Simulation summary

Q: What does PBEsol give for tungsten-site iron (site 2 of 3) in ordered W0.75Mo0.25S2 in Pmm2, no. 25 (1/6 substitution)?
A: The net spin magnetization integrated over the cell is 2 Bohr magnetons and the maximum site-projected spin moment is 1.954 Bohr magnetons.

Q: What does HSE06 give for a neutral silicon antisite on the titanium site in TiSiO4 (titanium orthosilicate) in F-43m, no. 216 (24 atoms per supercell)?
A: The calculated widest gap in the density of states around EF is 5.345 eV and the calculated energy gap between occupied and unoccupied states is 5.345 eV.

Q: What does r2SCAN+rVV10 give for a sheet of HfZrS4 in C2/m (3 layers)?
A: The electron affinity is 5.36 eV.

Q: What does PBEsol give for Sr4Nb2TiPbO12 in P4/mmm, no. 123?
A: The E_f is -2.73 eV/atom.

Task: estimate the PBE result for a neutral O interstitial in Co2NiSi6 in C2/m (36-atom cell).
Answer: DOS within ~0.4 eV of EF 0.212 states/eV per atom

Q: What does LDA give for SnSi5 in C2/m?
A: The cell parameter a is 13.11 angstrom, the b lattice parameter is 3.944 angstrom and the c is 11.20 angstrom.

Q: What does r²SCAN give for a neutral indium antisite on the arsenic site in In2GaP2As in P3m1, no. 156 (24 atoms per supercell)?
A: The calculated energy gap between occupied and unoccupied states is 0.000 eV.

Q: What does PBE give for the (11-20) surface of FeCoSi4 in R-3m (5.7 Å film) (remark: doubtful)?
A: The mean NN distance is 2.290 angstrom, the height difference between the highest and lowest nuclei in the film is 3.936 angstrom and the minimum distance between any two atoms is 2.259 angstrom.

Task: estimate the PBE result for the FeCoPd(100) surface in I4mm, no. 107 (7.0 Å thin film).
Answer: DOS within ~0.2 eV of EF 0.942 states/eV per atom, spin polarization around the Fermi energy -64.64 % and maximum site-projected spin moment 3.019 Bohr magnetons

Q: What does PBEsol give for Y2Sc2InGaN6 in C2, no. 5?
A: The CBM effective mass is 0.40 m₀.

Task: estimate the HSE06@PBE result for β-lithium phosphate.
Answer: calculated widest gap in the density of states around EF 7.694 eV and calculated energy gap between occupied and unoccupied states 7.694 eV
When Li3PO4 (Pnma) is measured, the optical gap is 8.16 eV (single crystal, 293 K, optical absorption edge at K = 100 cm-1).

Task: estimate the PBE result for SiGe in Imm2.
Answer: calculated band-gap energy 0.56 eV
When Si0.5Ge0.5 (alloy, amorphous) is measured, the optical gap is 1.45 eV (film, hydrogenated a-Si,Ge:H, about 50 at.% Ge, glow discharge, Tauc plot).

Task: estimate the LDA result for HfSTe in P3m1 (remark: doubtful: it includes the strain energy of another functional's geometry).
Answer: E_f -1.29 eV/atom

Q: What does PBEsol give for the (010) surface of Al3PAs2 in Cc (6.0 Å film)?
A: The ionization energy is 5.37 eV.

Task: estimate the PBEsol result for the MnZnO2(11-20) surface in P-6m2, no. 187 (3.6 Å thin film) (remark: not the ground state).
Answer: total magnetic moment per atom 1.23 μ_B/atom

Task: estimate the PBE+D3(BJ) result for silver-site magnesium in rock salt silver bromide in Fm-3m, no. 225 (1/16 substitution) (remark: doubtful: it includes the strain energy of another functional's geometry).
Answer: substitution energy E_sub -1.44 eV

Q: What does PBE give for the MoRuN2(11-20) surface in P6_3/mmc, no. 194 (7.2 Å thin film)?
A: The E_vac − EF is 4.60 eV.

Q: What does r²SCAN give for the Ir2B3(100) surface in C2/m, no. 12 (20.9 Å thin film)?
A: The E_vac − EF is 5.39 eV.

Task: estimate the PBE result for the marcasite ruthenium diphosphide(100) surface (10.2 Å thin film).
Answer: calculated band-gap energy 0.00 eV
As measured, bulk RuP2 (Pnnm) has an optical gap of 0.8 eV (298 K).

Task: estimate the revTPSS result for NiCu9 in P-6m2, no. 187.
Answer: DOS within ~0.4 eV of EF 0.449 states/eV per atom, spin polarization around the Fermi energy -6.97 % and maximum site-projected spin moment 0.169 Bohr magnetons

Task: estimate the PBE result for the NiIrGe(001) surface in P4/nmm, no. 129 (6.1 Å thin film) (remark: doubtful: it includes the strain energy of another functional's geometry).
Answer: surface formation energy 1.40 J/m²

Task: estimate the PBEsol result for the zirconium carbosulfide MAX phase(11-20) surface (8.5 Å thin film).
Answer: E_vac − EF 3.25 eV

Q: What does PBE give for the (110) facet of titanium dioxide (anatase) (5.4 Å thin film)?
A: The ionization energy is 7.25 eV.
When TiO2 (anatase, I41/amd) is measured, the ionisation energy is 7.3 eV (valence band maximum relative to vacuum).

Task: estimate the MACE-MPA-0 (machine-learned potential) result for Ti5RuAl10 in P4mm.
Answer: E_f -0.44 eV/atom